Calculated properties

MACE-MPA-0 (machine-learned potential) run on ZnGa₃ (P4/mmm), +0.5% [110] uniaxial strain (remark: doubtful: it relaxed to a cell whose proportions differ from the given one's by over 8%) finished: E(ε) − E(0) = 0.026 meV per atom, uniaxial tensile stress (negative in compression) = 0.088 GPa
r2SCAN run on Ni₆Al₅Si (Cmmm) finished: Debye temperature (elastic) = 529.5 K
PET-OMat-S (machine-learned potential) run on Ni₂In (Pnma) finished: B_0 = 139 GPa
PBEsol run on ordered In₀.₇₅Ga₀.₂₅P₀.₅As₀.₅ (Cmm2) finished: energy relative to the Amm2 ordering = -7.029 meV per atom
PBEsol run on Mn₂B (I4/mcm), at 4 GPa finished: volume = 8.4 Å3/atom [measured: Mn2B (I4/mcm) at ambient pressure: volume 9.29 Å³/atom (diffraction)]
PET-MAD-S 1.6 (machine-learned potential) run on Mg₃SnSe₂Te₂ (R3m), +2.4% isotropic strain within the (11-20) plane finished: volume = 25.8 Å3/atom
LDA run on CaMg5As4 (P-3m1) finished: CBM effective mass = 0.36 mₑ
HSE06 run on Ga4PBi3 (P-43m) finished: density of states N(E) averaged over approximately E_F ± 0.2 eV = 0.018 states/eV per atom